Computed values

crystal; symmetry; system; experimental value; functional; computed smallest direct gap [eV]
GeSSe; Cc, No. 9; uniaxially strained by -2% along [001]; -; GGA-PBE; 2.025
InGaN2; P-4m2; -; In0.5Ga0.5N (alloy, wurtzite, P63mc): band gap = 1.75 eV (film, 295 K, optical absorption); GW (G₀W₀@PBE); 0.917
ordered Hg0.5Zn0.5S; P3m1, No. 156; pressurized to 1 GPa; -; GGA-PBEsol; 0.413
TiSnS4; P-3m1; -; -; GLLB-SC; 1.203